When rhombohedral GeS (space group R3m, No. 160) (-2% equibiaxial strain in (0001)) is calculated with LDA (remark: without LO-TO splitting), the highest optical phonon frequency at Γ is 161 1/cm.
When monoclinic Sc2Al3BN6 (space group Cm, No. 8) is calculated with SevenNet-0 (machine-learned potential), the lowest ω_opt(Γ) (< 0 if imaginary) is -441.3 1/cm.
When hexagonal BaS (space group P63/mmc, No. 194) (starting from the NiAs-type structure) is calculated with GW (G0W0@LDA), the calculated E_gap is 3.81 eV. Experiment gives BaS (NaCl type, Fm-3m) a band gap of 3.81 eV (single crystal, 2 K, indirect, X conduction band to Γ valence band).
When NbMnCoGa (space group F-43m) is calculated with PBEsol, the bulk elastic modulus is 226 GPa.
We ran HSE06 on rhombohedral Ga3Al4P7 (space group R3m, No. 160) (ordering with R3m symmetry, 29% of pairs unlike) and found that its calculated E_gap is 2.18 eV.
We ran PBEsol on TaNb3Co8 (space group R3m) and found that its DOS within ~0.4 eV of EF is 1.482 states/eV per atom.
When MgCd4Zn3O8 (space group Pm) (+2.4% uniaxial strain along [001], other dimensions held) is calculated with r²SCAN, the reciprocal of the direction-averaged inverse hole effective mass is 0.446 m_0, the E_strain is 3.941 meV atom⁻¹ and the σ_uniaxial (tensile > 0) is 3.933 GPa.
When tetragonal MgSb2O6 (space group P-421m, No. 113) is calculated with PBE, the cell volume per atom is 12.0 Å³ per atom. Experiment gives MgSb2O6 (P42/mnm) a volume of 10.97 Å³/atom (diffraction).
We ran PBE on tetragonal PtPdAu6 (space group P4/mmm, No. 123) and found that its cell parameter a is 4.113 angstrom, its cell length c is 8.162 angstrom, its density is 17.84 g/cm³, its mean nearest-neighbour distance is 2.895 angstrom, its distance from platinum to the closest atom in its first coordination shell is 2.900 angstrom and its longest center-to-vertex distance in the Pt coordination polyhedron is 2.908 angstrom.
When orthorhombic Na2SiO3 (space group Cmc21, No. 36) (-1.2% equibiaxial strain in (010)) is calculated with HSE06@PBE, the calculated E_gap is 5.74 eV.
When orthorhombic Ga6AlSb7 (space group Imm2, No. 44) is calculated with r²SCAN, the effective mass of electrons is 0.03 m_0.
When trigonal SiGe (space group P3m1, No. 156) is calculated with PBEsol, the polycrystalline shear modulus in the Voigt-Reuss-Hill approximation is 55.50 GPa, the Hill-averaged Young's modulus is 135.8 GPa, the elastic stiffness c11 is 163.4 GPa, the elastic stiffness c12 is 48.28 GPa and the elastic stiffness c13 is 33.34 GPa.
When BN (space group P-6m2) is calculated with GW (G0W0@LDA), the calculated E_gap is 5.80 eV. In experiments on it, the optical gap is 6.04 eV (deep-UV cryogenic micro-photoluminescence of the exciton).
When tetragonal VHfZrNbO8 (space group I-4, No. 82) (external pressure of 1.5 GPa) is calculated with HSEsol, the calculated E_gap is 2.43 eV.
When a two-dimensional (2D) nanosheet of W2S3Se (uniaxial strain of -1.5% parallel to the shortest primitive vector) is calculated with r²SCAN (remark: doubtful), the E_vac − E_CBM is 3.42 eV.
We ran LDA on monoclinic PtNi5 (space group P2/m, No. 10) (remark: doubtful: it includes the strain energy of another functional's geometry) and found that its formation energy per atom is 0.05 eV atom⁻¹.